RPBE on rescaled r²SCAN geometries run on CoSi (P213), freestanding 1.1-nm-thick (100)-oriented thin film, 20 atomic layers, Co/Si termination on both surfaces, each cut 0.87 Å above the next Co/Si layer, ordered H adlayer on the top surface at 5.2 atoms/nm², T = 300 K, transport along the lower-conductance in-plane <100> direction (remark: not checked against measurements; functionals differ widely on its moments) finished: ballistic electrical conductance per unit width with a rigid -0.2 eV shift of the Fermi level = 3.30 G₀/nm, ballistic electrical conductance per unit width with a rigid -0.1 eV shift of the Fermi level = 2.92 G₀/nm, ballistic electrical conductance per unit width with a rigid +0.1 eV shift of the Fermi level = 3.58 G₀/nm, ballistic electrical conductance per unit width with a rigid +0.2 eV shift of the Fermi level = 3.29 G₀/nm
GGA-PBEsol run on Mo (Im-3m), substitutional Sc (Mo site) at the 1/2⟨111⟩ dislocation of screw character, Burgers vector b = 1/2⟨111⟩, ξ = ⟨111⟩, linear defect density of 1 per 8.1 Å finished: distance between Sc and its closest neighboring atom in the bulk = 2.76 Å, Löwdin atomic charge on Sc (bulk) = 0.14 e
r²SCAN molecular dynamics run on bare Si(100), with buckled dimers (p(2×2)), one impact of a neutral 50 eV Ar atom, incident at 75° from the normal, on a line that passes 0.90 Å from Si at the top and 1.96 Å from Si 0.7 Å below the top, slab at 0 K (remark: one trajectory, not a mean) finished: maximum argon penetration past the outermost surface atom (negative if short of it) = -1.25 Å, minimum projectile–Si separation during the impact = 1.58 Å, max. recoil KE of any Si slab atom = 7.87 eV
harmonic transition-state theory on optB88-vdW//rev-vdW-DF2 run on SiH2F2* ⟶ SiHF2* + H* at the Si-terminated (011) facet of RhSi (MnP structure type, lattice constants b < a < c) (remark: the same calculation in rev-vdW-DF2 missed its lab check on barriers; the barrier may be too low, as DFT didn't follow the whole path) finished: log10 of the forward rate coefficient in s⁻¹ at 200 °C = 13.0, log10 of the forward rate coefficient in s⁻¹ at 300 °C = 13.0, log10 of the forward rate coefficient in s⁻¹ at 400 °C = 13.0, log10(k_rev/s⁻¹) at 300 °C, per site at unit coverages = 5.5, log₁₀ of the surface reaction probability per collision from the gas phase at 300 °C = 0.0
ωB97M-V/SMD//B3LYP-D4 run on reaction SiF3-SiH3 + OH⁻ (Si-Si cleavage, aqueous, Si cluster model), 3 extra explicit H2O, [etchant] = 1 M, associative pathway (remark: this method missed its lab check) finished: gas-phase ΔEel part of the activation Gibbs energy at 25 °C = 58.8 kJ mol⁻¹, continuum solvation contribution to ΔG‡ at 25 °C = 20.8 kJ mol⁻¹, zero-point energy contribution to the Gibbs free energy of activation at 25 °C = -7.4 kJ mol⁻¹, thermal enthalpy term in the activation free energy at 25 °C = -1.2 kJ mol⁻¹, −TΔS‡ at 25 °C = 1.5 kJ mol⁻¹
PBEsol on rescaled r²SCAN geometries run on RuSi (Pm-3m), S bound to the Si vacancy, S with 8 Ru and 5 Si neighbors, incl. vacancy formation, μ_S from H2S with H2 released, μ_Si from pure Si (remark: not checked against measurements) finished: solution energy without ZPE correction = 2.46 eV, solution energy E_sol with r²SCAN ZPE = 2.37 eV
PBEsol with a finer k-mesh on r²SCAN+rVV10 geometries run on shorted metal-ferroelectric-metal structure of Pca2_1 Hf0.5Zr0.5O2(001) with W(110) as top and bottom electrodes, 8 cation planes thick, ordered alloy, bcc W strained to fit the film, abrupt single-domain model, polarization counted from cubic fluorite, with 1/2 O removed for each outermost cation at its top interface, at the top electrode (remark: the same calculation in r2SCAN+rVV10 missed its lab check; includes any change in the interface's bonding) finished: n-type SBH difference between polarization states (away from minus toward the electrode) = 0.50 eV
r²SCAN run on Pd3SrO4 (Pm-3n) finished: length of lattice vector a = 5.843 Å; vs experiment: a = 5.826 Å (diffraction)
PBE0-D3(BJ) on r²SCAN+rVV10 geometries run on amorphous SiO_x network with stoichiometry x = 1.75 (represented by Si40O70), reaction Si-Si + HF → Si-F + H-Si of one molecule with one Si-Si bond, selected typical bond: 2.38 Å, target Si coordination: 3 O and 1 Si, leaving Si coordination: 3 O and 1 Si, angles to the bond at the leaving atom: 109°, 110°, 117° (remark: not checked against measurements; the glass is a bond-switching model) finished: energy of the unreacted molecule adjacent to the bond vs. the isolated molecule and guest-free glass = -0.30 eV
GGA-PBEsol run on perovskite-type SrZrO3 in which barium replaces 2 of the strontium atoms in 8 formula units, single stress-free SQS, space group P21/m, pseudocubic axes a ≤ b ≤ c, single-domain response at 0 K and constant strain (remark: the same calculation in r2SCAN+rVV10 missed its lab check) finished: minimum eigenvalue of the total (electronic + ionic) dielectric tensor = 36.0, intermediate principal value of the static permittivity tensor = 42.8, largest principal static dielectric constant = 45.4
PBE0-D3(BJ) run on gas-phase reaction Ge(OMe)4 → Ge(OMe)3 + OMe (remark: not checked against measurements) finished: enthalpy of bond dissociation at 298 K = 352.0 kJ mol⁻¹, ΔS(298 K, 1 bar) for the reaction = 181 J/(mol K)
r²SCAN run on Ru (P63/mmc), W replacing Ru at the I2 fault, (0001) plane, finished: net atomic charge of W from Bader analysis, site nearest the fault plane = 0.87 e, nearest-neighbour distance of W at the site closest to the fault plane = 2.66 Å, QTAIM charge of W at a site remote from the fault = 0.91 e, dNN(W) far from the fault = 2.652 Å, relaxation volume at a bulk-like site far from the fault plane = 2.4 Å³